Computed values

| formula | space group | case | method | mean atomic volume [Å^3/atom] | observed |
|---|---|---|---|---|---|
| Pt2Pd5 intermetallic | C2/m, monoclinic | +1% biaxial strain parallel to (001) | r2SCAN | 15 | - |
| AgZn5 intermetallic | Cmmm, orthorhombic | - | SOGGA | 14 | - |
| NdNiBi intermetallic | F-43m, cubic | - | LDA+U | 23 | - |
| Sc4Se | Cmce | - | r2SCAN | 25 | - |
| Hf5Mn4Fe | P4/mmm | - | PBEsol | 15 | - |
| Pd3In7 intermetallic | Im-3m, cubic | - | r2SCAN | 22 | - |
| Zr3Ti3N | P1 | at 4.5 GPa | MACE-MPA-0 (machine-learned potential) | 17 | - |
| C18H10Cl2O2S2 | P21/c, monoclinic | - | r²SCAN+D4 | 11 | volume 11.04 Å³/atom (130 K, diffraction) |